Calculated properties

[HSE06+D3(BJ)] C2Cl4S2 [P21/c]: E_f = -0.05 eV/atom
[HISS] CdYZn4 [P6/mmm, no. 191]: computed bandgap = 0.00 eV
[r2SCAN meta-GGA] TeAsF [P3m1, no. 156]: computed bandgap = 1.58 eV
[DFT (PBEsol)] In2AlGaP3As [Cm], +1% biaxial strain in the (010) plane, other dimensions held: computed bandgap = 0.79 eV
[r2SCAN+D3(BJ)] VSSe [P63mc, no. 186]: computed bandgap = 0.00 eV
[SOGGA] Ta2Pb [I4/mmm]: ΘD (elastic) = 279.1 K
[SevenNet-0 (machine-learned potential)] IrPS [P213], +3.6% uniaxial strain along [001], other dimensions held (remark: without LO-TO splitting): maximum zone-center phonon frequency (no LO-TO splitting) = 350 cm-1
[SevenNet-0 (machine-learned potential)] Hg2Zn4S3Se3 [P3m1, no. 156]: atomic volume = 24.2 Å³/atom
[DFT (PBEsol)] Tl3BiSe3 [R3m, no. 160]: incompressibility = 23 GPa
[GFN1-xTB (tight binding)] Sn2Ge5C [R3m, no. 160] (remark: without LO-TO splitting): maximum zone-center phonon frequency (no LO-TO splitting) = 595 cm-1
[RS-DDH] Rb2AuInBr4 [P2/m, no. 10]: computed bandgap = 4.41 eV
[SevenNet-l3i5 (machine-learned potential)] PbZnS2 [Pmn21] (remark: without LO-TO splitting): maximum zone-center phonon frequency (no LO-TO splitting) = 302 cm-1
[PET-OMAD-S (machine-learned potential)] ordered Ga0.4Al0.6P0.8As0.2 [Imm2, no. 44], under 4 GPa: atomic volume = 19.8 Å³/atom
[PET-OMat-S (machine-learned potential)] MgMnSe2 [Cm, no. 8] (remark: not the ground state): incompressibility = 46 GPa
[HSE06 hybrid DFT] K2NaNbO8 [I-42m]: computed smallest direct gap = 4.767 eV
[PET-OMat-S (machine-learned potential)] PtNi2Ge3 [P4/mmm, no. 123]: atomic volume = 14.2 Å³/atom
[DFT (PBEsol)] Cs2Ti2O5 [C2/m, no. 12]: ΘD (elastic) = 324.8 K
[BEEF-vdW] CsSrAs [P4/nmm, no. 129]: E_f = -0.84 eV/atom
[DFT (PBEsol)] Sn2Si3Ge5 [R3m] (remark: without LO-TO splitting): maximum zone-center phonon frequency (no LO-TO splitting) = 383 cm-1
[HLE16] Y2VSbO8 [I-4m2]: directionally averaged hole effective mass (harmonic mean) = 5.302 m₀
[r2SCAN meta-GGA] Na2HgSe2 [I4/mmm], +0.8% biaxial strain in the (001) plane: E_strained − E_unstrained = 0.599 meV atom⁻¹, mean in-plane stress σ∥ (positive = tensile) = 0.396 GPa
[SevenNet-l3i5 (machine-learned potential)] HfNbF6 [Fm-3m, no. 225] (remark: without LO-TO splitting): maximum zone-center phonon frequency (no LO-TO splitting) = 561 cm-1
[r2SCAN meta-GGA] HfCoCuAl [Pmm2], on the lattice of TiCoCuAl: near-Fermi-level density of states (DOS, window half-width ≈ 0.2 eV) = 0.561 states/eV per atom, Fermi velocity averaged over the Fermi surface = 4.281 10⁵ m/s, Drude ħω_p (rms average over x, y and z) = 5.047 eV, direction-averaged resistivity scaling figure of merit (ρ0λ) = 9.561 10⁻¹⁶ Ω m²
[HSE06 hybrid DFT] Rh5Ni [P4/mmm, no. 123], ε_[001] = -2%, uniaxial: near-Fermi-level density of states (DOS, window half-width ≈ 0.2 eV) = 0.835 states/eV per atom, E_strained − E_unstrained = 4.565 meV atom⁻¹, uniaxial stress (tension positive) = -5.526 GPa
[vdW-DF-cx] Ba3HfTi2O9 [P-3m1, no. 164]: directionally averaged hole effective mass (harmonic mean) = 1.145 m₀
[HSE06 hybrid DFT] Ir4PdPt3 [I4/mmm, no. 139]: computed bandgap = 0.00 eV
[PET-OMAD-S (machine-learned potential)] Mg2Cd3ZnTe6 [C222, no. 21]: frequency of the lowest Γ-point optical mode (negative values denote imaginary frequencies) = 36.81 cm-1, orientation-averaged phonon thermal conductivity at 300 K = 4.384 W/m·K, κl,avg (300 K, no isotope scattering) = 4.454 W/m·K
[DFT (PBEsol)] CsCuSe [Cmcm, no. 63]: electron effective mass = 0.47 m₀
[HISS] Cu2AsTe [P-6m2] (remark: without LO-TO splitting): maximum zone-center phonon frequency (no LO-TO splitting) = 212 cm-1
[LAK] Hf2WNi [P4/mmm, no. 123]: near-Fermi-level density of states (DOS, window half-width ≈ 0.2 eV) = 0.771 states/eV per atom, Fermi velocity averaged over the Fermi surface = 4.447 10⁵ m/s
[HSE06 hybrid DFT] In3GaNAs3 [P3m1, no. 156]: computed bandgap = 0.00 eV
[DFT-LDA] Sn2S3 [C2/m]: atomic volume = 21.9 Å³/atom; vs observed: Sn2S3 (Pnma): volume = 23.34 Å³/atom (diffraction)